- Fe1 La2 Sn1 (R3m): PET-OMat-S (machine-learned potential) (remark: not the ground state) formation energy -0.18 eV/atom
- magnesium metagermanate (P2_1/m): rVV10 formation energy -2.24 eV/atom [measured: MgGeO3 (phase not stated): formation enthalpy -1208.3 kJ/mol (298 K)]
- B4 Co4 Mn1 Ni3 (Amm2): r2SCAN formation energy -0.26 eV/atom
- Al1 Cu2 Ga1 O4 (P-6m2): PBEsol formation energy -1.74 eV/atom
- Pb1 Pd7 (I4/mmm): PBEsol formation energy -0.14 eV/atom
- Al1 In1 Ni2 Pd2 Ti2 (P-4m2): PET-OMat-S (machine-learned potential) formation energy -0.54 eV/atom
- Zr2S (P-3m1): r²SCAN+SOC formation energy -1.27 eV/atom
- SnHg4Se5 (I-4): r²SCAN+SOC formation energy -0.24 eV/atom
- S2 Sn1 Te2 Zr1 (P3m1): mBEEF (remark: doubtful: it includes the strain energy of another functional's geometry) formation energy -0.75 eV/atom
- monoclinic Cu2GeS3 (Cc): HSE06 formation energy -0.44 eV/atom [measured: formation enthalpy -214 kJ/mol, or -0.369 eV per atom (by electromotive force measurements)]
- MnFeNiGa (F-43m): r2SCAN formation energy -0.16 eV/atom
- As1 Be1 P1 Sn1 (I2_12_12_1): PET-MAD-S 1.6 (machine-learned potential) formation energy -0.27 eV/atom
- Al1 Pd2 Sn3 (Pn-3m): PET-OMAD-S (machine-learned potential) formation energy -0.46 eV/atom
- Ba4MgSe5 (R-3m): r2SCAN formation energy -2.13 eV/atom
- Ag1 Cl6 Na1 Pb1 Sn1 (R3): PBEsol formation energy -1.12 eV/atom
- Au2 Sb2 Sn1 (R-3m): HSE06 (remark: doubtful: it includes the strain energy of another functional's geometry) formation energy -0.01 eV/atom
- Al2 Mo3 Si4 (C2): PET-MAD-S 1.6 (machine-learned potential) formation energy -0.47 eV/atom
- ordered Mo0.5W0.5Ni4 (P4/m): LDA (remark: doubtful: it includes the strain energy of another functional's geometry) formation energy -0.13 eV/atom
- Al1 Ga3 P2 Sb2 (Pm): LDA formation energy -0.26 eV/atom
- In2Ga5N4As3 (Cm): MACE-MPA-0 (machine-learned potential) formation energy -0.13 eV/atom
- Ga1 V5 (Cmmm): r2SCAN formation energy -0.15 eV/atom
- Ir1 Rh1 Y2 (Fm-3m): r²SCAN+D3(BJ)-ATM formation energy -0.91 eV/atom
- Pt5 V1 (P4/mmm): TM formation energy -0.26 eV/atom
- In4 S3 Sb2 (P-3m1): LDA (remark: doubtful: it includes the strain energy of another functional's geometry) formation energy -0.29 eV/atom
- Ag3BiS4 (I-42m): PBEsol formation energy -0.05 eV/atom
- Ir1 Ti1 (Cmmm): TPSS formation energy -0.87 eV/atom
- Ag2 Cs1 K1 S4 Zr1 (P2): MACE-MPA-0 (machine-learned potential) formation energy -1.02 eV/atom
- Ag1 Cd2 Ga1 Se4 (I-42m): HSE06 formation energy -0.67 eV/atom
- Mo3 Sb1 (Pm-3n): HSE06 formation energy 0.10 eV/atom
- Rh1 Ru1 Sn1 Zn1 (F-43m): PBEsol formation energy -0.31 eV/atom
- Hf2Si3C5 (I-4m2): HSE06 formation energy -0.14 eV/atom
- F5 S1 Se1 Si1 (Cm): HSE06+D3(BJ) formation energy -2.19 eV/atom